DFT results

Sr2Mg16In (R3m) by linear response in r2SCAN => electron-phonon mass enhancement parameter λ 0.26
CdS4Sc8 (I4/m) by r2SCAN with the coupling to phonons => r2SCAN electronic specific heat coefficient γ, including any spin-orbit correction 32.66 mJ/(mol K²)
BaPd4Tl2 (I4/mcm) by Meep, on r2SCAN => extinction ratio of the wire grid at 193 nm 13.2 dB, pass-axis transmittance of the wire grid at 193 nm 24 %
tricalcium uranate (R-3) by Kwant, on bands from HSE06 with spin-orbit coupling (remark: or less) => tunnel current density J_tun at a reverse voltage of 0.3 V -6 log₁₀ of A/cm²
Cs3Hg6Tl (R-3m) by r²SCAN => spin polarization of the current (negative for minority spin) 0.00 %, lowest plasma frequency ωp along any direction 1.56 eV, maximum directional plasma frequency ωp,max 3.16 eV, product of bulk resistivity and electron mean free path 35.3 10⁻¹⁶ Ω m², (ρλ)_min (best transport axis) 18.6 10⁻¹⁶ Ω m², highest ρλ among the transport axes 64.2 10⁻¹⁶ Ω m²
spinel CuInS4Sn (Imma) by r2SCAN+rVV10 => r2SCAN-BTE phonon thermal conductivity at 300 K, maximised over all directions 5.43 W m⁻¹ K⁻¹
AlCu5Pt4 (P-1), (201) face by r²SCAN => surface energy γ 1.66 J m-2
CaAuP (P63/mmc) by r²SCAN => magnetization M 0.00 μ_B/atom
Ca2O8V3 (C2/m) by r2SCAN+U with independent particles and r2SCAN+U's gap => polarization-dependent absorption edge shift 0.33 eV, ε∞ (IPA) 5.43, absorption coefficient at 589 nm 3.71 per μm, maximum theoretical power conversion efficiency (PCE) of a solar absorber layer 30 nm thick 4.2 %
Ba2In2Se5 (Pbca), (100) face by r²SCAN => ionisation energy 5.10 eV
F6HfNi (R-3) by r2SCAN+U, quasi-harmonic to first order => mean linear thermal expansivity α (r2SCAN+U, T = 300 K) 37.0 ppm/K, mode-averaged Gruneisen parameter ⟨γ⟩ at T = 300 K calculated with r²SCAN+U 0.44, αK_T at 300 K from r²SCAN+U 1.06 MPa/K, thermal expansion coefficient along the a axis at 300 K (r2SCAN+U) 61.1 ppm/K, b-axis thermal expansion coefficient at 300 K (r2SCAN+U) 61.1 ppm/K, r2SCAN+U CTE along c at 300 K -11.1 ppm/K
AsIn2S (P4/mmm) by r²SCAN => V/N 22.4 Å^3/atom
Ni7Si3 (C2/m) by r²SCAN => electrical resistivity of a square nanowire 8 nm wide at 300 K (r2SCAN, with any SOC correction) 29.7 μΩ-cm, r2SCAN Drude scattering time τ of electrons at 300 K, including any SOC correction 15.3 fs, phonon-limited resistivity at 77 K from the Ziman formula (r2SCAN, including any spin-orbit correction) 3.18 μΩ-cm, unscreened plasma frequency (r2SCAN, spin-orbit corrected where applicable) 3.82 eV, (1/ρ)(dρ/dT) of the phonon-limited resistivity at 300 K in r2SCAN with any SOC correction 0.372 % per K, electrical resistivity anisotropy ratio (max/min) 1.63
hexagonal Li2O2 (P63/mmc) by derived from AMSET without the carriers' screening of phonons (r2SCAN's bands fitted to HSE06's, with spin-orbit coupling), and from the phonons' Boltzmann equation (r2SCAN) => ZT at optimal n-type doping (T = 300 K, calculated κL) 0.009
Mg2O5Te (Cmcm) by r²SCAN => V/N 12.2 Å^3/atom
Mn2Pd5Sn (Pbam) by r2SCAN+rVV10 => G 59 GPa, Young's modulus E 158 GPa
C3Th4 (R-3m) by r2SCAN+D4 => enthalpy of formation -0.38 eV per atom; vs experiment: ThC0.75 (alloy, Fm-3m): formation enthalpy -0.411 eV/atom (298 K, oxygen bomb calorimetry)
Ag2AlGaO4 (P-3m1) by ensemble Monte Carlo (on r2SCAN's valleys corrected by HSE06) (remark: still rising where the simulation ends) => maximum electron drift velocity 2.34 10⁷ cm/s
magnesium scandium sulfide (Fd-3m) by r2SCAN+rVV10 => V/N 21.4 Å^3/atom; vs experiment: volume 21.43 Å³/atom (diffraction)
Sc4V2O9 (P-3c1), (11-20) surface by r²SCAN => surface energy γ 1.47 J m-2
SrNiIn4 (Cmcm), (110) surface, no spin by r²SCAN => work function 3.48 eV
BiO6Sr2V (Cmc21) by r2SCAN+U => bulk modulus B 58 GPa
AuLuS2 (P63/mmc) by r²SCAN => magnetization M 0.00 μ_B/atom
LaMo2O6 (P21) by r2SCAN+U => bulk modulus B 131 GPa
Cu2SiTe3 (Cc), gap: own, wavelength: 589, thickness: 500 by r2SCAN with independent particles and r2SCANh's gap, at long wavelengths => n(0) (IPA) 3.484, zero-frequency birefringence at the independent-particle level 0.244
AlPd6V (Fm-3m) by r²SCAN => magnetization M 0.00 μ_B/atom
antimony trisulfide (Fd-3m) by HSE06+D3 => magnetization M 0.00 μ_B/atom
HgMgTe2 (I-42d), temperature: 300 by Boltzmann equation in r2SCAN+rVV10 => direction-averaged lattice contribution to the thermal conductivity at 300 K from Boltzmann transport theory at the r2SCAN level 0.71 W m⁻¹ K⁻¹, smallest principal value of the lattice thermal conductivity tensor at 300 K from the Boltzmann transport equation with r²SCAN 0.70 W m⁻¹ K⁻¹, κL,max/κL,min at 300 K (r2SCAN, BTE) 1.03, average phonon broadening relative to mode frequency at 300 K from the BTE with the r2SCAN functional 4.93 %, proportion of κL due to wave-like phonon tunnelling at 300 K (Boltzmann equation, r2SCAN) 12.10 %
platinum diselenide (P-3m1) by r²SCAN => D_calc 8.40 g/cm³, decomposition energy ΔEd (compound minus competing phases) -114 meV per atom, atomization energy per atom 4.04 eV per atom; vs experiment: density 9.53 g/cm³
cadmium orthosilicate (R-3), gap: HSE06, wavelength: 589, thickness: 500 by r2SCAN with independent particles and HSE06's gap, where absorption reaches 1 per μm (remark: 0.64 eV above the gap) => threshold energy hν for an absorption coefficient of 1 per micron 4.05 eV
orthorhombic ZnGeN2 (Pna21) by r²SCAN => εs 10.0
MgZn2O3 (Cmc21) by perturbation theory (r2SCAN) => electronic contribution to the dielectric constant as entered in AMSET 3.6